{"compound": "BaCu3O4", "space_group": "Cmmm", "system": "+3% biaxial strain in the (001) plane, other dimensions held", "method": "PET-OMat-S (machine-learned potential)", "E(ε) − E(0) [meV atom⁻¹]": 27.07, "direction-averaged in-plane stress σip (positive for tension) [GPa]": 8.634}
{"compound": "Al4Ni3Co", "space_group": "Im-3m, cubic", "system": "under biaxial strain of +1% in the (001) plane, other dimensions fixed", "method": "DFT (PBEsol)", "net magnetic moment μ [μB/atom]": 0.11}
{"compound": "SnHg5", "space_group": "R32, rhombohedral", "method": "DFT (PBE)", "length of lattice vector a [Å]": 5.915, "c [Å]": 15.91, "density ρ [g/cm^3]": 11.59, "mean distance to the closest neighbouring atom [Å]": 3.259}
{"compound": "bismuth oxyselenide", "space_group": "I4/mmm, tetragonal", "system": "(110) plane strained biaxially by -0.8%", "method": "SCAN", "remark": "doubtful: it includes the strain energy of another functional's geometry", "E(ε) − E(0) [meV atom⁻¹]": 3.334}
{"compound": "InGa2AlO6", "space_group": "R3", "system": "+2.25% shear strain between [0001] and [11-20]", "method": "r2SCAN meta-GGA", "remark": "doubtful", "harmonic mean of the directional hole effective masses [mₑ]": 2.235}
{"compound": "titanium monosulfide", "space_group": "P63mc, hexagonal", "method": "DFT (PBEsol)", "calculated energy band gap [eV]": 0.00}
{"compound": "KTaS3", "space_group": "R3m", "method": "PET-OMAD-S (machine-learned potential)", "remark": "doubtful", "E_f [eV/atom]": -1.05}
{"compound": "In3Al5Sb8", "space_group": "Cm", "system": "+3% biaxial strain in the (010) plane", "method": "B3LYP+D3(BJ)", "calculated direct gap Eg,dir [eV]": 1.151}
{"compound": "Sb2SeTe2", "system": "sheet, -0.8% biaxial strain in its plane", "method": "WC", "remark": "doubtful", "valence band maximum below the vacuum level [eV]": 4.89}
{"compound": "SiGe", "space_group": "P63/mmc, hexagonal", "method": "vdW-DF-cx", "mean density of states in a window of roughly ±0.2 eV centred on EF [states/eV per atom]": 0.340}
{"compound": "MnFe2Ni9", "space_group": "P-3m1", "system": "-0.75% uniaxial strain along [1-100]", "method": "DFT (PBEsol)", "⟨ε⊥⟩ [%]": 0.209}
{"compound": "Ni9EuAs5", "space_group": "P63/mmc, hexagonal", "method": "PBE+U", "cell volume per atom [Å³/atom]": 14.7}
{"compound": "D03 triiron aluminide", "system": "at 5 GPa", "lab value": "Fe3Al (Fm-3m) at ambient pressure: saturation moment per atom 1.3 μB", "method": "WC", "net magnetic moment μ [μB/atom]": 1.39}
{"compound": "Al2CuTi2", "space_group": "R3m, rhombohedral", "method": "PET-OMat-S (machine-learned potential)", "cell volume per atom [Å³/atom]": 15.9}
{"compound": "Li2GeMoS6", "space_group": "R-3, rhombohedral", "method": "r2SCAN meta-GGA", "E_f [eV/atom]": -0.55}
{"compound": "VTi2S2Se4", "space_group": "P3m1, trigonal", "method": "rev-vdW-DF2", "mean density of states in a window of roughly ±0.2 eV centred on EF [states/eV per atom]": 0.368, "spin polarization near the Fermi level [%]": 19.87, "largest single-site spin moment (m_max) [Bohr magnetons]": 1.015}
{"compound": "TiHf2GeO8", "space_group": "Cm, monoclinic", "system": "(001) plane strained biaxially by +1%", "method": "r2SCAN meta-GGA", "largest O–ligand distance in the first coordination shell [Å]": 2.239, "strain along the (001) plane normal [%]": -0.728}
{"compound": "HgZnBiCl", "space_group": "P3m1", "method": "DFT-LDA", "calculated energy band gap [eV]": 0.00}
{"compound": "NaRbH2O2", "space_group": "Pm, monoclinic", "system": "ε_[001] = -3%, uniaxial", "method": "DFT (PBE)", "cell volume per atom [Å³/atom]": 16.9}
{"compound": "zinc metastannate", "space_group": "R32, rhombohedral", "system": "(0001) plane strained biaxially by -1.2%", "method": "DFT-LDA", "me* [mₑ]": 0.16}
{"compound": "ScSbSeTe2", "system": "two-dimensional structure, -1.2% in-plane biaxial strain", "method": "PET-OMAD-S (machine-learned potential)", "lowest optical phonon frequency at Γ (imaginary shown as negative) [cm-1]": 45.62}
{"compound": "SnTiSr2O6", "space_group": "Fm-3m, cubic", "system": "at 4.5 GPa", "method": "HSE06 hybrid DFT", "calculated direct gap Eg,dir [eV]": 4.848}
{"compound": "Zr2Co3Ge", "space_group": "P63/mmc", "method": "DFT (PBE)", "largest single-site spin moment (m_max) [Bohr magnetons]": 0.000}
{"compound": "AlGa2NAs2", "space_group": "Imm2, orthorhombic", "method": "DFT (PBE)", "E_f [eV/atom]": -0.27}
{"compound": "NaV6Au2O12", "space_group": "P-3", "method": "r2SCAN meta-GGA", "net magnetic moment μ [μB/atom]": 0.43}
{"compound": "Fe2OSeI2", "space_group": "P4mm, tetragonal", "method": "rev-vdW-DF2", "mean density of states in a window of roughly ±0.2 eV centred on EF [states/eV per atom]": 0.926, "spin polarization near the Fermi level [%]": -49.74, "largest single-site spin moment (m_max) [Bohr magnetons]": 2.049}
{"compound": "rock-salt ScSb", "space_group": "Fm-3m", "system": "-2% uniaxial strain along [001]", "lab value": "unstrained ScSb (Fm-3m): volume 24.87 Å³/atom (diffraction)", "method": "SevenNet-0 (machine-learned potential)", "cell volume per atom [Å³/atom]": 25.6}
{"compound": "Cr5Te8", "space_group": "C2/m, monoclinic", "system": "under biaxial strain of +2% in the (001) plane, other dimensions fixed", "lab value": "unstrained CrTe1.6 (alloy, C2/m): saturation moment per atom 0.9231 μB (saturation magnetization)", "method": "DFT-LDA", "net magnetic moment μ [μB/atom]": 0.64}
{"compound": "InScTe3", "system": "sheet", "method": "DFT (PBEsol)", "calculated energy band gap [eV]": 0.15}
{"compound": "TiRb3F7", "space_group": "P4/mbm, tetragonal", "lab value": "volume 18.28 Å³/atom (diffraction)", "method": "DFT (PBE)", "cell volume per atom [Å³/atom]": 18.9}
{"compound": "zinc-blende cadmium selenide", "system": "(111) plane strained biaxially by -0.75%", "method": "DFT (PBEsol)", "E(ε) − E(0) [meV atom⁻¹]": 1.047, "direction-averaged in-plane stress σip (positive for tension) [GPa]": -0.649}
{"compound": "scandium phosphate", "space_group": "I-4, tetragonal", "system": "under biaxial strain of +2.4% in the (001) plane, other dimensions fixed", "method": "DFT (PBE)", "remark": "doubtful", "harmonic mean of the directional hole effective masses [mₑ]": 2.096}